Computed values

Compound & Space group & System & Theory & Volume [Å³ per atom] & lab value \\
\hline
ordered WS₀.₅Se₁.₅ & P3m1, no. 156 & - & GFN1-xTB (tight binding) & 18.3 & - \\
HgSrBaAs₂ & P3m1, no. 156 & +4.5% uniaxial strain along [1-100] & PBEsol & 30.1 & - \\
LaTiSc2O6 & I-42m & - & PBE & 12.4 & - \\
Ag₃Co₃Fe₂ & P4mm, no. 99 & -0.75% uniaxial strain along [001] & PBEsol & 13.2 & - \\
ordered Ga₀.₅Al₀.₅N & P3m1, no. 156 & P3m1 order with 33% unlike pairs & PET-MAD-S 1.6 (machine-learned potential) & 10.9 & - \\
TaWRu3Co3 & P4mm & -0.75% biaxial strain in the (001) plane & PET-MAD-S 1.6 (machine-learned potential) & 12.9 & - \\
ZnAl2CSi & P3m1 & at 3 GPa & r²SCAN & 15.8 & - \\
Pb₃GeS₄ & P4/mmm, no. 123 & - & SevenNet-0 (machine-learned potential) & 25.7 & - \\
In₂RhLi & Fm-3m, no. 225 & - & PET-MAD-S 1.6 (machine-learned potential) & 16.8 & - \\
ordered W₀.₅Mo₀.₅O₃ & P4mm, no. 99 & -0.5% biaxial strain in the (001) plane & PET-MAD-S 1.6 (machine-learned potential) & 14.0 & - \\
CuAu-I ordered InGaAs2 & P-4m2 & +3% uniaxial strain along [110] & AM05 & 25.8 & - \\
alpha-disodium disulfide & P-62m, no. 189 & +2% uniaxial strain along [11-20] & PET-MAD-S 1.6 (machine-learned potential) & 22.5 & unstrained NaS (R-3m): volume 26.23 Å³/atom (diffraction) \\
PbCs₂GeI₆ & Fm-3m, no. 225 & - & PET-OMat-S (machine-learned potential) & 47.6 & - \\
calcium metatantalate & P4₂/mnm, no. 136 & - & PBEsol & 12.5 & CaTa2O6 (Pnma): volume 12.41 Å³/atom (diffraction) \\
stishovite (silicon(IV) oxide) & - & at 3 GPa & PBE & 8.0 & SiO2 (P42/mnm) at ambient pressure: volume 7.79 Å³/atom (diffraction) \\
InPS4 & I-4 & at 1 GPa & PBE & 24.7 & InPS4 (I-4) at ambient pressure: volume 23.87 Å³/atom (diffraction) \\